Simulation summary

Task: estimate the PET-MAD-S 1.6 (machine-learned potential) result for tetragonal La2Ag4LiMg (P4/mmm, No. 123).
Answer: volume per atom 23 Å³/atom

Task: estimate the PBEsol result for RuO2 (P42/mnm) (at 9 GPa) (remark: without LO-TO splitting).
Answer: ω_max(Γ) 761 1/cm
When RuO2 (rutile, P42/mnm) at ambient pressure is measured, the highest zone-centre phonon is 716 cm⁻¹ (single crystal, B2g, highest of Raman-active modes only, Raman scattering).

Q: What does PBEsol give for cubic CaS (Fm-3m, No. 225) (lattice fixed to that of CaSe)?
A: The static dielectric constant ε0 is 16.
When unstrained CaS (Fm-3m) is measured, the static permittivity is 9.3.

Q: What does LDA give for HgGaSn2O6 (R3) (+3% biaxial strain in the (0001) plane)?
A: The density of states within about 0.2 eV of the Fermi energy is 0.116 states/eV per atom.

Task: estimate the LDA result for MoVS4 (P-3m1).
Answer: total magnetic moment per atom 0.1 μB/atom

Task: estimate the SevenNet-l3i5 (machine-learned potential) result for rhombohedral CoCdSi2As2 (R3m, No. 160).
Answer: formation energy per atom -0.1 eV atom⁻¹

Task: estimate the PET-OMat-S (machine-learned potential) result for trigonal ordered Ga0.5Al0.5P0.5As0.5 (P3m1, No. 156) ((0001) biaxial strain, ε = +1%).
Answer: volume per atom 23 Å³/atom

Task: estimate the r2SCAN result for monoclinic ordered PdNi3Ge3.5Si0.5 (Pm, No. 6).
Answer: distance from nickel to the closest atom in its first coordination shell 2.233 Å and longest Ni–X distance (X = first-shell neighbor) 2.899 Å

Task: estimate the PBE result for cubic GaP (F-43m, No. 216) (lattice fixed to that of InP) (remark: doubtful).
Answer: Poisson's ratio (Voigt–Reuss–Hill average) -0.052
In the lab, unstrained GaP (zincblende, F-43m) shows a Poisson's ratio of 0.307.

Q: What does PBEsol give for orthorhombic AuCuMg2Si2 (F222, No. 22)?
A: The mass density is 6.221 g/cm³, the average nearest-neighbor distance is 2.624 Å, the lattice constant a is 5.270 Å, the lattice constant b is 7.968 Å, the c-axis lattice parameter is 9.287 Å and the avg. NN distance at the Mg site (13 neighbors) is 2.941 Å.

Q: What does rSCAN give for a sheet of ordered Sn0.5Ge0.5Se0.5Te0.5 (uniaxial ΔL/L0 = -1.6% along the in-plane direction orthogonal to a shortest lattice vector) (remark: doubtful)?
A: The VBM depth below vacuum is 4.0 eV.

Q: What does r2SCAN give for cubic Pd (Fm-3m, No. 225)?
A: The volume per atom is 15 Å³/atom.
In the lab, it shows a volume of 14.71 Å³/atom (diffraction).